Calculated properties

formula  space group  case  theory  remark  result  lab value
CdHg3Te4  No. 215  -  SevenNet-l3i5 (machine-learned potential)  -  formation energy per atom -0.25 eV atom⁻¹  -
beta′-CuZn  -  -  PBE  doubtful  ⟨vF⟩ 13.44 10⁵ m/s  -
Ba2PdO3  Immm  -  rVV10  -  electronic density of states near the Fermi level (within about 0.2 eV) 0.128 states/eV per atom  -
BaSrCr2O6  No. 225  +3% (001) biaxial strain, out-of-plane dimension fixed  vdW-DF2  -  magnetization M 0.00 μB/atom  -
AlBN2  No. 115  biaxially strained by -3.6% in the (001) plane  LDA  without LO-TO splitting  highest phonon wavenumber at q = 0 (without LO–TO splitting) 1004 cm^-1  -
rhombohedral LaAlO3  No. 167  -  PBEsol  without LO-TO splitting  highest phonon wavenumber at q = 0 (without LO–TO splitting) 755 cm^-1  -
cubic double perovskite Cs2AgInBr6  -  -  PET-OMat-S (machine-learned potential)  -  GH 8.43 GPa; Young's modulus E in the Hill approximation 22.46 GPa; C11 31.53 GPa; C12 17.64 GPa; C44 9.59 GPa; Poisson's ratio νH in the Hill approximation 0.332  -
zinc-blende CdSe  No. 216  at 8 gigapascals  r2SCAN  -  mean atomic volume 25.7 Å³ per atom  CdSe (P63mc) at ambient pressure: volume 28.05 Å³/atom (diffraction)
WMoO4  No. 187  -  r2SCAN+rVV10  -  formation energy per atom -2.08 eV atom⁻¹  -
ZnGa2S2Se2  No. 5  -  PBEsol  -  hole effective mass (harmonic mean over directions) 0.326 m_0  -
LuGaO3  No. 194  -2.4% (11-20) biaxial strain, out-of-plane dimension fixed  PET-MAD-S 1.6 (machine-learned potential)  -  strain energy per atom 18.35 meV per atom; average in-plane stress (tensile positive) -10.84 GPa  -
BaSrZrSnO6  F-43m  -  PBEsol  -  mean atomic volume 14.1 Å³ per atom  -
Ba2PbTiO6  No. 225  -  r2SCAN+rVV10  -  calculated electronic band gap 2.05 eV  -
Sn2AlTaO6  No. 123  -  PBE  -  mean atomic volume 12.3 Å³ per atom  -
PdReS2Se2  P3m1  -  LDA  -  electronic density of states near the Fermi level (within about 0.2 eV) 0.669 states/eV per atom; spin polarization P close to the Fermi level 49.63 %; max. atomic spin moment ms 0.614 μB  -
Td-WSe2  Pmn21  -  r2SCAN+rVV10  doubtful: it includes the strain energy of another functional's geometry  formation energy per atom -0.50 eV atom⁻¹  WSe2 (P63/mmc): formation enthalpy -190 kJ/mol (at 298 K)